Computed values

Calculations on CaGeSe$_2$O$_8$ (space group R$\bar{3}$m, no. 166) with PBEsol yield a mean atomic volume of 14 Å3/atom. With r²SCAN, we obtain for SrWF6 (space group Fm-3m) a mean atomic volume of 21 Å3/atom. With r²SCAN, we obtain for TaZrAl$_4$ (space group F$\bar{4}$3m, no. 216) a mean atomic volume of 16 Å3/atom. Calculations on ZrSnO$_4$ (space group P$\bar{4}$2$_1$m, no. 113) with r²SCAN yield a mean atomic volume of 13 Å3/atom. With PET-OMat-S (machine-learned potential), we obtain for Sr$_4$Ir$_4$Ga$_2$SiGe (space group I4mm, no. 107) a mean atomic volume of 24 Å3/atom. Calculations on Ca2Si3O8 (space group C2/m) with HSE06 yield a mean atomic volume of 10 Å3/atom. In the lab, PdCu (Pm-3m) shows a volume of 13.34 Å³/atom (diffraction). With r²SCAN, we obtain for beta-PdCu a mean atomic volume of 13 Å3/atom. As measured, CaAuGa (Pnma) has a volume of 21.31 Å³/atom (diffraction). Calculations on CaAuGa (space group Pnma, no. 62) with SevenNet-l3i5 (machine-learned potential) yield a mean atomic volume of 22 Å3/atom. Calculations on TiNb$_5$Ge$_3$ (space group R3, no. 146) with PET-OMat-S (machine-learned potential) yield a mean atomic volume of 18 Å3/atom. Calculations on In$_4$BPAs$_4$ (space group Imm2, no. 44) with r²SCAN yield a mean atomic volume of 25 Å3/atom. With PBEsol, we obtain for HfSn$_3$O$_8$ (space group P422, no. 89) a mean atomic volume of 11 Å3/atom. Calculations on CuPTe₃ (space group P4₂/mnm, tetragonal) (-2.25% biaxial strain in the (001) plane) with PBEsol yield a mean atomic volume of 26 Å3/atom. Calculations on Pb$_2$FeWO$_6$ (space group Fm$\bar{3}$m, no. 225) with CHGNet 0.3.0 (machine-learned potential) yield a mean atomic volume of 14 Å3/atom. With r2SCAN+rVV10, we obtain for PtMo$_2$Se$_2$Te$_4$ (space group P$\bar{6}$m2, no. 187) (-1% (0001) biaxial strain) a mean atomic volume of 25 Å3/atom. With PBEsol, we obtain for TaNbCo2Si4 (space group P-4m2) a mean atomic volume of 13 Å3/atom. Experimentally, CdIn2S4 (Fd-3m) has a volume of 22.48 Å³/atom (diffraction). With r2SCAN+D3(BJ), we obtain for CdIn2S4 (space group R-3m) a mean atomic volume of 22 Å3/atom. With MACE-MPA-0 (machine-learned potential), we obtain for Y$_2$MnNi$_4$Sb$_3$ (space group P$\bar{4}$m2, no. 115) a mean atomic volume of 18 Å3/atom. With PBEsol, we obtain for monoclinic RbCN (space group Cc, no. 9) (under 0.5 GPa) a mean atomic volume of 25 Å3/atom. Calculations on Ir$_2$Pt$_7$ (space group P$\bar{3}$1m, no. 162) with rMS-RPBEl yield a mean atomic volume of 15 Å3/atom. With PET-OMat-S (machine-learned potential), we obtain for Mn$_3$Pd$_4$In (space group I4/mmm, no. 139) (under 8 GPa) (remark: not the ground state) a mean atomic volume of 15 Å3/atom. Calculations on Cu7S5SeTe (space group R3m) with r²SCAN yield a mean atomic volume of 19 Å3/atom. Calculations on CaCuO$_2$ (space group Pmmn, no. 59) with r²SCAN yield a mean atomic volume of 12 Å3/atom. With GAM, we obtain for LiGeBiS$_3$ (space group P3m1, no. 156) a mean atomic volume of 24 Å3/atom. With PBEsol, we obtain for BaIrRh$_2$In$_4$ (space group R$\bar{3}$m, no. 166) (+1.5% (11$\bar{2}$0) biaxial strain) a mean atomic volume of 22 Å3/atom.